We ran LDA on a Fe_Rh center in NbRhCo₂ (P4/mmm) (1/8 substitution) (remark: doubtful: it includes the strain energy of another functional's geometry) and found that its ΔE_sub is 1.42 eV. When MgCd₃Sn₂O₈ (Pm) is calculated with HSE06, the calculated VBM–CBM gap is 2.57 eV. When a neutral Sᵢ center in Cd₃Zn₄S₇ (Cm) (28-atom cell, μi = μi(pure element)) is calculated with r2SCAN, the defect formation enthalpy ΔHf is 1.63 eV. We ran HISS on the Sr₂MgZnBi₄(100) surface (I-4m2) (4.5 Å thick) and found that its ionization energy is 4.46 eV. When CoPd₃Se₆ (R-3) is calculated with PET-OMat-S (machine-learned potential), the C44 is 14.29 GPa, the Poisson's ratio (Voigt–Reuss–Hill average) is 0.293, the polycrystalline longitudinal elastic wave velocity vl is 2.944 km s⁻¹, the transverse elastic wave velocity in the polycrystal is 1.592 km s⁻¹ and the Debye temperature derived from elastic moduli is 194.4 K. When HfTa2Nb2C5 (C2/m) is calculated with r2SCAN, the formation energy per atom is -0.82 eV atom⁻¹. When a S_O center in Sc₃GaO (Pm-3m) (1/7 substitution) is calculated with HSE06, the ΔE_sub is 3.66 eV. We ran PBEsol on the (101) surface of HfTa4Nb5 (P4/mmm) (9.7 Å film) and found that its surface energy is 2.53 J/m². We ran r2SCAN on CaMg2CdSe4 (I4/mmm) and found that its formation energy per atom is -1.43 eV atom⁻¹. When Bi2OS2 (Cmc21) is calculated with PBEsol, the calculated largest Eg near the Fermi energy is 1.345 eV and the calculated energy gap between occupied and unoccupied states is 1.345 eV. Experimentally, Bi2OS2 (P4/nmm) has an optical gap of 0.99 eV (from a Tauc plot that assumes a direct transition, at an unstated temperature, by diffuse reflectance, on a powder). When Ti₂IrCo₂PtAl₂ (P-4m2) is calculated with PBEsol+DMFT, the largest long-lived d-shell local moment in the paramagnetic state is 0.972 μB, the max. instantaneous d moment is 1.595 μB and the quasiparticle mass enhancement 1/Z is 2.868. When the (100) surface of Na3CoO2 (P42/mnm) (13.9 Å film) is calculated with LDA, the net spin moment is 0.33 μB per atom. We ran BEEF-vdW on a neutral N vacancy (site 5 of 6) in Zr4TiNbN6 (P3m1) (48-atom cell) and found that its average DOS within approximately ±0.4 eV of the Fermi level is 0.387 states/eV per atom. When a free-standing 2D crystal of Ge₂SSe (P2₁/c) (1-layer) is calculated with rev-vdW-DF2, the electron affinity is 3.50 eV. We ran HSE06 on Pb₂MgGeS₄ (Pmm2) and found that its a is 3.911 angstrom, its b is 5.729 angstrom, its lattice parameter c is 8.125 angstrom, its density is 5.834 g/cc, its avg. NN distance rNN is 2.694 angstrom and its mean nearest-neighbour (NN) distance of sulfur for a coordination number of 6 is 2.841 angstrom. When a Hg_Cd center in chalcopyrite CdSiAs₂ (1/10 substitution) is calculated with r2SCAN+D3(BJ)-ATM, the ΔE_sub is 0.61 eV.